Calculations on hexagonal RbLuTe2 in No. 194 with DFT (LDA) yield a formation energy from the elements of -1.33 eV per atom. With DFT (LDA), we obtain for wadsleyite-type zinc silicate ((100) biaxial strain, ε = -3.6%) a calculated electronic band gap of 2.83 eV. Experiment gives unstrained Zn2SiO4 (willemite, R-3) a band gap of 5.4 eV. With DFT-r2SCAN, we obtain for rhombohedral Ti2SbBi in No. 166 a formation energy from the elements of -0.23 eV per atom. With DFT-PBEsol, we obtain for Ta3W4 in I4/mmm a density of states within about 0.2 eV of the Fermi energy of 0.583 states/eV per atom, a Hill-averaged shear modulus GH of 104.2 GPa, a Hill-averaged Young's modulus of 277.3 GPa, a single-crystal elastic constant C11 of 435.9 GPa, a single-crystal elastic constant C12 of 193.6 GPa and a single-crystal elastic constant C13 of 189.4 GPa. Calculations on rhombohedral NiCo3Ge3Si in No. 146 ((10-10) biaxial strain, ε = -0.8%) with DFT-PBEsol yield a mean atomic volume of 11.6 A^3/atom. With HSE03, we obtain for monoclinic CrPt5 in No. 6 (+2.4% axial strain along [010] at fixed cross-section) a net magnetization of 0.00 μ_B/atom. Calculations on hexagonal TiMoS4 in No. 187 ((0001) biaxial strain, ε = +2%) with DFT-r2SCAN yield a density of states within about 0.2 eV of the Fermi energy of 0.350 states/eV per atom. Calculations on triclinic C25H20BrNO3 in No. 1 with HISS+SOC yield a calculated electronic band gap of 4.65 eV. Calculations on monoclinic YAlCl6 in No. 5 ((001) biaxial strain, ε = -2%) with r2SCAN+D3(BJ) yield a CBM effective mass of 1.08 m_0. Calculations on tetragonal Ag2ZnSiS4 in No. 82 with DFT-HSE06 yield a calculated electronic band gap of 2.82 eV. Measurements on Ag2ZnSiS4 (Pc) find an optical gap of 3.28 eV (at an unstated temperature, by diffuse reflectance spectroscopy). With MVS, we obtain for C20H12F2N4O4 in Cc (remark: doubtful: the cells may differ in a second way, such as a distortion that only some of them made, so their differences needn't come from the stated change) a hole effective mass (harmonic mean over directions) of 8.551 m_0. With DFT-r2SCAN, we obtain for trigonal Ti2N2Se in No. 164 (cell parameters taken from Ti2N2S) a ⟨dNN⟩ of 2.129 angstrom and a mean distance d_avg of the 12 nearest atoms from the Se site of 2.842 angstrom. With TPSS, we obtain for tetragonal CaRhN in No. 131 (remark: doubtful) a spectral reflectance at 589 nm of 53.42 %, a refractive index at 589 nm of 1.306 and an imaginary refractive index (589 nm) of 2.428. Calculations on rhombohedral LaSn2BiO6 in No. 148 (cell parameters taken from LaSn2TaO6) with DFT-PBEsol yield a hole effective mass (harmonic mean over directions) of 1.277 m_0. Calculations on orthorhombic Cu2CdSiSe2Te2 in No. 42 ((100) biaxial strain, ε = -0.75%) with DFT-PBEsol yield a mean atomic volume of 24.4 A^3/atom. With DFT-r2SCAN, we obtain for a 2D sheet of OsReO6 (biaxial in-plane strain ε = +0.8%) (remark: doubtful: two programs disagree under PBEsol) an E(ε) − E(0) of 2.197 meV per atom. With PET-MAD-S 1.6+D3(BJ) (machine-learned potential), we obtain for cubic Li4HF3 in No. 221 (-1.5% [111] uniaxial strain) an E(ε) − E(0) of 0.765 meV per atom and a uniaxial normal stress (compression negative) of -2.132 GPa. With r2SCAN+D3(BJ), we obtain for Zr3S3Se2Te in Cm a formation energy from the elements of -1.63 eV per atom. Calculations on monoclinic VRe in No. 11 ([010]–[100] shear strain: +4.5%) with DFT-HSE06 yield a density of states within about 0.2 eV of the Fermi energy of 0.404 states/eV per atom and a mean Fermi velocity ⟨vF⟩ of 6.390 10⁵ m/s. With DFT-PBEsol, we obtain for tetragonal ZrCrIr6 in No. 123 a lowest zone-center optical phonon frequency (negative if imaginary) of 83.20 cm^-1. Calculations on Ba2CdF6 in I4/mmm with HSEsol yield a calculated electronic band gap of 5.87 eV. With DFT-PBEsol, we obtain for monoclinic Al4SiO8 in No. 12 a hole effective mass (harmonic mean over directions) of 5.492 m_0. With EAM (force field), we obtain for tetragonal ZrAu4 in No. 87 a Hill-averaged shear modulus GH of 16.10 GPa, a Hill-averaged Young's modulus of 46.45 GPa, a single-crystal elastic constant C11 of 151.3 GPa, a single-crystal elastic constant C12 of 118.6 GPa, a single-crystal elastic constant C13 of 132.5 GPa and a single-crystal elastic constant C33 of 139.1 GPa. With DFT-r2SCAN, we obtain for rhombohedral V8Ga4BC3 in No. 160 ((0001) biaxial strain, ε = +1.6%) a perpendicular strain ε⊥ along the (0001) normal of -1.080 %.